With DFT-r2SCAN, we obtain for substitutional bismuth on the silicon site (Bi_Si) (site 1 of 3) in PtNi2Si3 (space group #160) (1 in every 12 substituted) a lattice constant a of 3.717 Å, a lattice constant c of 21.35 Å, a mean distance from the doped site to its 10 nearest neighbours of 2.814 Å and a change in volume per atom of 4.549 %.
Calculations on CrRh3 (space group #139) with DFT-PBEsol yield a lattice constant a of 3.741 Å, a lattice constant c of 7.465 Å, a density of 11.47 g/cm³, a mean distance to the nearest neighbour of 2.642 Å and a shortest distance between two atoms of 2.642 Å.
Calculations on Zn substituting for Al in Ta5Al3C (space group P-31m) (1 in 18) with DFT-r2SCAN yield a lattice constant a of 7.756 Å, a lattice constant c of 5.313 Å, a mean distance from the doped site to its 11 nearest neighbours of 2.821 Å and a change in volume per atom of -0.161 %.
With DFT-r2SCAN, we obtain for Sn substituting for As in Nb3AsSe3 (space group P63/m) (1 in 4) a lattice constant a of 10.03 Å, a lattice constant c of 3.559 Å, a mean distance from the doped site to its 6 nearest neighbours of 2.776 Å and a change in volume per atom of 1.855 %.
Calculations on TaRuRhNi (space group #47) with DFT-r2SCAN yield a lattice constant a of 3.669 Å, a lattice constant b of 3.820 Å and a lattice constant c of 3.909 Å.
Calculations on LaNi4Zn8 (space group #12) with DFT-r2SCAN yield a lattice constant a of 9.943 Å, a lattice constant b of 8.609 Å and a lattice constant c of 4.997 Å.
With DFT-r2SCAN, we obtain for LiFeO3 (space group Pnna) (remark: not the ground state) a lattice constant a of 4.776 Å, a lattice constant b of 4.743 Å, a lattice constant c of 7.885 Å, a density of 4.120 g/cm³, a mean distance to the nearest neighbour of 1.837 Å and a shortest distance between two atoms of 1.810 Å.
Calculations on ordered Mg0.4Cd0.6S0.8Se0.2 (space group #44) with DFT-HSE06 yield a lattice constant a of 4.142 Å, a lattice constant b of 4.148 Å and a lattice constant c of 29.12 Å.
With DFT-r2SCAN, we obtain for La3Si2N3O4 (space group #119) a lattice constant a of 3.662 Å and a lattice constant c of 21.29 Å.
With DFT-r2SCAN, we obtain for substitutional gallium on the osmium site (Ga_Os) in Rb2OsF2Br4 (space group #12) (1 in every 4 substituted) a lattice constant a of 12.06 Å, a lattice constant b of 7.418 Å, a lattice constant c of 7.374 Å, a mean distance from the doped site to its 2 nearest neighbours of 1.844 Å and a change in volume per atom of -0.247 %.
With DFT-r2SCAN, we obtain for Co4Ag5Cu3 (space group P3m1) a lattice constant a of 2.705 Å and a lattice constant c of 26.27 Å.
Calculations on substitutional gold on the germanium site (Au_Ge) in ordered AgGe0.5Si0.5Te2 (space group #42) (1 in every 4 substituted) with DFT-r2SCAN yield a lattice constant a of 8.461 Å, a lattice constant b of 9.543 Å, a lattice constant c of 12.24 Å, a mean distance from the doped site to its 4 nearest neighbours of 2.838 Å and a change in volume per atom of 0.385 %.
Calculations on Ni2AuSn4 (space group R-3m) with DFT-r2SCAN yield a lattice constant a of 4.235 Å and a lattice constant c of 26.62 Å. As measured, Ni2AuSn4 (R-3m) has a = 4.226 Å (diffraction).
With r2SCAN+rVV10, we obtain for NbMoSe2Te2 (space group #187) a lattice constant a of 3.502 Å and a lattice constant c of 13.48 Å.
With DFT-r2SCAN, we obtain for Pb substituting for Li in LiCa2NTe (space group P4/mmm) (1 in 6) a lattice constant a of 4.911 Å, a lattice constant c of 4.351 Å, a mean distance from the doped site to its 2 nearest neighbours of 2.498 Å and a change in volume per atom of 2.853 %.
Calculations on InGa2BAs4 (space group #160) with DFT-r2SCAN yield a lattice constant a of 3.940 Å and a lattice constant c of 39.08 Å.
With DFT-r2SCAN, we obtain for substitutional hafnium on the zirconium site (Hf_Zr) (12-fold site) in ordered Zr0.75Ti0.25Rh (space group #123) (1 in every 12 substituted) a lattice constant a of 3.116 Å, a lattice constant c of 13.87 Å, a mean distance from the doped site to its 12 nearest neighbours of 2.888 Å and a change in volume per atom of -0.283 %.
With DFT-r2SCAN, we obtain for Ag substituting for In in AuIn2 (space group Fm-3m) (12.5% Ag) a lattice constant a of 6.528 Å, a mean distance from the doped site to its 4 nearest neighbours of 2.850 Å and a change in volume per atom of -1.682 %.
Calculations on 1T'-tantalum(IV) telluride (space group #12) with r2SCAN+D3(BJ) yield a lattice constant a of 14.81 Å, a lattice constant b of 3.660 Å, a lattice constant c of 9.453 Å and a β of the conventional cell of 111.3 °. In the lab, TaTe2 (C2/m) shows a = 14.76, b = 3.63, c = 9.32 Å (X-ray diffraction at room temperature, on the paper's own axes).
With DFT-r2SCAN, we obtain for Zr3NbC2N2 (space group #187) a lattice constant a of 3.193 Å, a lattice constant c of 10.93 Å, a density of 7.200 g/cm³, a mean distance to the nearest neighbour of 2.278 Å and a shortest distance between two atoms of 2.257 Å.
With DFT-r2SCAN, we obtain for substitutional copper on the gold site (Cu_Au) (next to 11 Au and 1 Ir) in IrAu8 (space group #139) (6.25% Cu-doped) a lattice constant a of 8.587 Å, a lattice constant c of 4.104 Å, a mean distance from the doped site to its 12 nearest neighbours of 2.842 Å and a change in volume per atom of -1.732 %.
With DFT-r2SCAN, we obtain for Al substituting for Si in Pt3Si (space group Pnma) (1 in 8) a lattice constant a of 5.600 Å, a lattice constant b of 7.656 Å, a lattice constant c of 5.543 Å, a mean distance from the doped site to its 6 nearest neighbours of 2.505 Å and a change in volume per atom of 0.086 %.
Calculations on substitutional gallium on the aluminum site (Ga_Al) (next to 3 As and 1 P) in Al6PAs5 (space group #21) (1 in every 12 substituted) with DFT-r2SCAN yield a lattice constant a of 5.646 Å, a lattice constant b of 16.91 Å, a lattice constant c of 5.646 Å, a mean distance from the doped site to its 4 nearest neighbours of 2.441 Å and a change in volume per atom of -0.051 %.
Calculations on Sn4S4Se3Te (space group Pm) with r2SCAN+D3(BJ) yield a lattice constant a of 6.536 Å, a lattice constant b of 3.784 Å and a lattice constant c of 12.31 Å.
With DFT-r2SCAN, we obtain for substitutional antimony on the phosphorus site (Sb_P) (site 2 of 4) in In2GaP2As (space group #8) (1 in every 12 substituted) a lattice constant a of 18.07 Å, a lattice constant b of 4.136 Å, a lattice constant c of 8.291 Å, a mean distance from the doped site to its 4 nearest neighbours of 2.740 Å and a change in volume per atom of 1.803 %.
Calculations on YMn2Al5 (space group #139) with DFT-r2SCAN yield a lattice constant a of 4.105 Å and a lattice constant c of 15.85 Å.
Calculations on substitutional palladium on the platinum site (Pd_Pt) (next to 12 Pt) in RhPt4 (space group #166) (1 in every 28 substituted) with DFT-r2SCAN yield a lattice constant a of 2.767 Å, a lattice constant c of 33.87 Å, a mean distance from the doped site to its 12 nearest neighbours of 2.783 Å and a change in volume per atom of -0.109 %.
With DFT-r2SCAN, we obtain for substitutional gallium on the tin site (Ga_Sn) (11-fold site) in Sr3Sn5 (space group #63) (1 in every 20 substituted) a lattice constant a of 10.75 Å, a lattice constant b of 8.662 Å, a lattice constant c of 10.86 Å, a mean distance from the doped site to its 11 nearest neighbours of 3.369 Å and a change in volume per atom of -0.500 %.
With r2SCAN+D3(BJ), we obtain for As2SSe2 (space group #12) a lattice constant a of 6.426 Å, a lattice constant b of 3.711 Å, a lattice constant c of 9.473 Å, a density of 5.129 g/cm³, a mean distance to the nearest neighbour of 2.617 Å and a mean distance from As to its 6 nearest neighbours of 2.646 Å.
Calculations on substitutional zirconium on the iridium site (Zr_Ir) in CsCl-type IrAl (1 in every 16 substituted) with DFT-r2SCAN yield a lattice constant a of 3.018 Å, a mean distance from the doped site to its 8 nearest neighbours of 2.719 Å and a change in volume per atom of 2.601 %.
With DFT-PBEsol, we obtain for substitutional bromine on the selenium site (Br_Se) in CsCo2Se2 (space group #139) (1 in every 10 substituted) a lattice constant a of 3.849 Å, a lattice constant c of 14.24 Å, a mean distance from the doped site to its 4 nearest neighbours of 2.443 Å and a change in volume per atom of 0.856 %.
With DFT-r2SCAN, we obtain for substitutional mercury on the indium site (Hg_In) (site 4 of 5) in ordered In0.875Ga0.125P0.75Sb0.25 (space group #8) (1 in every 14 substituted) a lattice constant a of 8.507 Å, a lattice constant b of 8.429 Å, a lattice constant c of 12.06 Å, a mean distance from the doped site to its 4 nearest neighbours of 2.621 Å and a change in volume per atom of -0.292 %.